* Co$_2$Fe$_2$CrB$_5$ (P2$_1$/m, No. 11): r²SCAN V/N 8.0 Å^3/atom
* KFePdF6 (Pmna): r²SCANh V/N 14.9 Å^3/atom
* Cs2ThF6 (P-31m): HSE06 V/N 26.2 Å^3/atom
* PbCl2-type CaCl$_2$: r²SCAN+rVV10 V/N 22.6 Å^3/atom; vs observed: CaCl2 (Pnnm): volume = 28.09 Å³/atom (diffraction)
* Os$_3$As$_4$Te$_2$ (P2$_1$/c, No. 14): r²SCAN V/N 19.1 Å^3/atom
* CeCs$_2$At$_6$ (C2/m, No. 12): r²SCAN+rVV10 V/N 49.1 Å^3/atom
* Cr$_2$SrBa$_2$O$_8$ (P1, No. 1): r²SCAN+U V/N 15.1 Å^3/atom
* VHPO$_4$ (Cmc2$_1$, No. 36): r²SCAN+U V/N 10.1 Å^3/atom
* Ni$_5$LaP$_3$ (Cmcm, No. 63): r²SCAN V/N 13.4 Å^3/atom; vs observed: volume = 13.62 Å³/atom (diffraction)
* Y$_2$Br$_3$ (C2/m, No. 12): r²SCAN+D4 V/N 30.1 Å^3/atom
* Cr3Ge (Pm-3n), no spin: r²SCAN V/N 11.8 Å^3/atom
* Mn2Al (I4/mmm): r²SCAN V/N 13.5 Å^3/atom